First-principles data

Crystal  Symmetry  Case  Functional  Remark  Density of states within about 0.2 eV of the Fermi level [states/eV per atom]  Spin polarisation near the Fermi level [%]  Largest spin moment on one atom [μB]  experimental value
MnPd5Si  P4/mmm  -  TPSS  -  0.356  15.92  3.916  -
HTT La2NiO4  -  [100], [001] shear strain component = +3.6%  vdW-DF-cx  not the ground state  0.238  -19.57  0.659  unstrained La2NiO4 (P42/ncm): ordered moment 1.7 μB (for Ni, roughly)